Computed values

C3Mo2V2 [R3m, #160]
functional: DFT (PBEsol)
calculated bandgap: 0.00 eV

InSe [I4/mmm]
functional: DFT-LDA
calculated bandgap: 0.00 eV
experiment: InSe (rhombohedral, R3m): band gap 1.32 eV (indirect)

BiSe2 [P-1, #2], under 2 GPa pressure
functional: HSE06+D3(BJ)
calculated bandgap: 0.77 eV

As2CV2 [R-3m, #166], (0001) biaxial strain, ε = +1.5%
functional: r²SCAN+D3(BJ)
calculated bandgap: 0.00 eV

CdCu2O3 [Pmmn, #59]
functional: MS0
calculated bandgap: 0.00 eV

Ag5Tl3 [C2/m, #12], keeping the Ag5Al3 lattice
functional: DFT (PBEsol)
calculated bandgap: 0.00 eV

Ag2Cl2I2Mg [I4/mmm, #139], under 1.5 GPa pressure
functional: hybrid DFT (HSE06)
calculated bandgap: 2.73 eV

CCl3F3Si [C2/m, #12]
functional: DD-r²SCANH
calculated bandgap: 10.52 eV

SeSn3Te2 [I4/mmm, #139], under 1 GPa pressure
functional: HSE03
calculated bandgap: 0.00 eV

AgNi2VS4 [P-42m], +2% biaxial strain in the (001) plane, other dimensions held
functional: PBEsol+DMFT
calculated bandgap: 0.00 eV

Co3FeTi4 [I4/mmm, #139], I4/mmm ordering, 50% unlike pairs
functional: DFT (PBEsol)
calculated bandgap: 0.00 eV

PdS2 [Pnnm, #58], (100) biaxial strain, ε = +3.6%
functional: WC
calculated bandgap: 0.00 eV
experiment: unstrained PdS2 (Pbca): band gap 0.7 eV